SnReS2Se2 in P3m1, No. 156 was studied in PBE+D3(BJ), where its heat of formation equals -0.15 eV atom⁻¹. Within rev-vdW-DF2, rock salt BN is found to have an atomic volume of 5.4 A^3/atom. Measurements on BN (F-43m) find a volume of 5.91 Å³/atom (diffraction).